formula	space group	case	functional	remark	result	experiment
MgTa2O6	P42/mnm	at 4 GPa	SevenNet-0 (machine-learned potential)	-	volume 11 Å³ per atom	MgTa2O6 (P42/mnm) at ambient pressure: volume 11.38 Å³/atom (diffraction)
Mn$_{3}$Co$_{3}$Pt$_{2}$	P4mm, tetragonal	-1.2% uniaxial strain along [110]	GGA-PBE	not the ground state	lattice constant a 3.764 Å; lattice constant c 7.507 Å; density 11.43 g/cm³; mean distance to the nearest neighbour 2.571 Å; shortest distance from Mn to its first shell of neighbours 2.599 Å; longest distance from Mn to its first shell of neighbours 2.819 Å	-